| compound | symmetry | system | lab value | functional | remark | result |
|---|---|---|---|---|---|---|
| CsAgSeF₆ | No. 149 | - | - | PET-MAD-S 1.6+D3(BJ) (machine-learned potential) | - | lowest zone-center optical phonon frequency (negative if imaginary) -82.90 1/cm |
| indium phosphide (InP) | - | ε_biax = -2% in the (110) plane | - | LDA | - | lowest zone-center optical phonon frequency (negative if imaginary) 314.7 1/cm |
| Pt3Au6ZnHg2 | Cmm2 | - | - | PET-OMat-S (machine-learned potential) | - | formation energy 0.0 eV/atom |
| ScAlSb₂S₆ | No. 160 | - | - | rVV10 | doubtful | me* 0.30 m_e |
| BaSnHgO₂Cl₂ | No. 8 | - | - | PBEsol | - | formation energy -1.6 eV/atom |
| Ag₂Al intermetallic | No. 189 | - | - | rev-vdW-DF2 | - | electronic DOS in a window of about ±0.2 eV centered on the Fermi energy 0.280 states/eV per atom |
| In₃Ga intermetallic | No. 221 | lattice parameters set to Mg₃Ga values | - | optPBE-vdW | - | lowest zone-center optical phonon frequency (negative if imaginary) 70.81 1/cm |
| monoclinic indium germanate | - | - | a = 6.647, b = 8.773, c = 4.918 Å (300 K, X-ray diffraction, on the paper's own axes) | PBEsol | - | unit-cell edge length a 6.654 Å; b-axis length 8.868 Å; c 4.960 Å; theoretical density 5.649 g/cm³; mean NN distance 1.823 Å; lattice angle β of the conventional cell 102.1 deg |